Computed values

According to DFT-PBEsol, NbCo3 (space group I4/mmm) has a density of 9.562 g/cm^3, an average nearest-neighbour interatomic distance of 2.542 angstrom, a cell length a of 3.596 angstrom, a lattice parameter c of 7.245 angstrom and an average distance from the Nb site to its 12 nearest neighbors of 2.549 angstrom.
According to DFT (r2SCAN), TaSi5CGe5 (space group P3m1) has a volume per atom of 19.9 A^3/atom.
According to DFT (r2SCAN), Nb2RuCo3 (space group R-3m) ((0001) plane strained biaxially by -1.5%) has an out-of-plane strain normal to (0001) of 1.424 %.
According to vdW-DF3-opt1, ZrTe2 (space group R-3m) has a N(E) within ~0.2 eV of E_F of 0.290 states/eV per atom and a mean magnitude of the group velocity on the Fermi surface of 4.456 10⁵ m/s.
At the r²SCAN-L level, HfZr2PdNi3Sb4 (space group Pm) (+1.6% biaxial strain in the (001) plane, other dimensions held) shows a calculated bandgap energy of 0.00 eV.
In experiments on SrZrO3 (Pnma), the volume is 13.79 Å³/atom (diffraction). At the hybrid DFT (HSE06) level, orthorhombic perovskite SrZrO3 (space group Pnma) shows a volume per atom of 13.8 A^3/atom.
According to revTPSS, Sr2LiPd4Sb3 (space group P-4m2) has a calculated bandgap energy of 0.00 eV.
At the MACE-MPA-0 (machine-learned potential) level, Hf4WN4 (space group I4/m) shows a c44 of 99.20 GPa, a Poisson's ratio (Hill) of 0.307, a v_L (polycrystal) of 5.257 km s⁻¹, a S-wave velocity of the polycrystalline material of 2.775 km s⁻¹ and an elastic Debye temperature θ_D of 398.6 K.
At the DFT (r2SCAN) level, gamma-TaNO ((100) plane strained biaxially by -0.8%) (remark: doubtful) shows a CBM effective mass of 0.85 m_e.
At the MACE-MPA-0 (machine-learned potential) level, NaCuSe (space group Cmme) (+2% biaxial strain in the (001) plane) (remark: doubtful: it relaxed to a cell whose proportions differ from the given one's by over 8%) shows a strain energy per atom of 0.909 meV/atom and an average in-plane stress (tensile positive) of 0.308 GPa.
According to r²SCAN+SOC, ScPt2Hg (space group P4/mmm) has a N(E) within ~0.2 eV of E_F of 0.470 states/eV per atom and a mean magnitude of the group velocity on the Fermi surface of 5.073 10⁵ m/s.
According to DFT (r2SCAN), Zr4Fe7Ge6 (space group Im-3m) ((001) plane strained biaxially by +4.5%) has a net spin moment of 0.99 μ_B/atom.
At the revM06 level, hexagonal SrNiO3 (space group P63/mmc) (at 9 gigapascals) shows a calculated bandgap energy of 4.97 eV.
At the DFT-PBEsol level, NaAlTe2 (space group P-3m1) shows a c13 of 17.37 GPa, a c33 of 59.08 GPa, a c44 of 17.21 GPa, a Poisson's ratio (Hill) of 0.262, a v_L (polycrystal) of 3.731 km s⁻¹ and a S-wave velocity of the polycrystalline material of 2.119 km s⁻¹.
At the r²SCAN+D3(BJ) level, S (space group C2/c) ((100) plane strained biaxially by +0.75%) shows a calculated lowest direct band-gap energy E_dir of 2.428 eV.
According to DFT (r2SCAN), Hg2CuTi-type Ti2FeGa (+1.2% [111] uniaxial strain) has a N(E) within ~0.2 eV of E_F of 1.625 states/eV per atom, a mean magnitude of the group velocity on the Fermi surface of 1.504 10⁵ m/s, a strain energy per atom of 0.469 meV/atom and a stress along the uniaxial loading direction (positive for tension) of 1.184 GPa.